Computed values

AlGa2PAs2 (space group P3m1, #156), +1.5% equibiaxial strain in (0001) / evGW0@r²SCAN / computed minimum direct band gap 2.009 eV
PdRb2F2I2 (space group Pmm2, #25) / LAK / computed minimum direct band gap 1.130 eV
Nb2Pb3O8 (space group R-3m, #166), cell parameters taken from Ba3Nb2O8 / vdW-DF2 / computed minimum direct band gap 3.041 eV
ZrBaN2 (space group P4/nmm, #129), external pressure of 16 GPa / HSE / computed minimum direct band gap 1.882 eV; vs experiment: ZrBaN2 (P4/nmm) at ambient pressure: smallest direct gap = 1.99 eV (298 K, diffuse reflectance)
wurtzite BP (space group P63mc), -3% biaxial strain in the (0001) plane / HSE / computed minimum direct band gap 3.515 eV; vs experiment: BP (F-43m): smallest direct gap = 4.25 eV (film, photo- and electroreflectance)
MgSeO4 (magnesium selenate) (space group I-4, #82), +1.5% equibiaxial strain in (001) / r²SCAN / computed minimum direct band gap 5.018 eV
Sn3TeSe8 (space group R-3m, #166) / HSE06+D3(BJ) (remark: doubtful: the gap is so narrow that the bands may be crossed or inverted) / computed minimum direct band gap 0.984 eV
rutile GeO2 (space group P42/mnm), +2% uniaxial strain along [001] / QSGW / computed minimum direct band gap 5.002 eV; vs experiment: unstrained GeO2 (rutile, P42/mnm): optical gap = 5.35 eV (direct-allowed transition)